DFT results

PtCuF<sub>6</sub> in #148, P = 4 GPa | r2SCAN (remark: doubtful: the cells may be in different spin or electronic states, so their differences needn't come from the stated change) | net magnetization 0.12 μ_B/atom
delafossite CuInO<sub>2</sub>, uniaxial [1-100] strain of -0.5% | LDA (remark: without LO-TO splitting) | highest Γ-point phonon frequency 675 cm⁻¹ [measured: unstrained CuInO2 (3-layer polytype, R-3m): highest zone-centre phonon 678 cm⁻¹ (powder, Raman)]
NiAs-type MgTe in P63/mmc, +0.5% uniaxial strain along [1-100] | LDA | electron band mass 0.26 m_0
PuMn2 in P63/mmc | PBEsol+SOC (remark: doubtful: the run may have ended in a false, metastable or unconverged electronic or spin state) | mean density of states in a window of roughly ±0.4 eV centred on E<sub>F</sub> 2.464 states/eV per atom | largest on-site spin moment 0.377 μB | largest absolute orbital contribution to an atom's magnetic moment 0.198 μB